DFT results

In experiments on PtAl (P213), a = 4.864 Å (cubic chiral B20 (FeSi type), 300 K, powder XRD). Within RPBE, B20 PtAl (P213) is found to have a lattice constant a of 4.944 Å.
Measurements on ThRh3 (Pm-3m) find a = 4.146 Å (diffraction). ThRh3 (Pm-3m) was studied in HSE, where its lattice constant a equals 4.079 Å.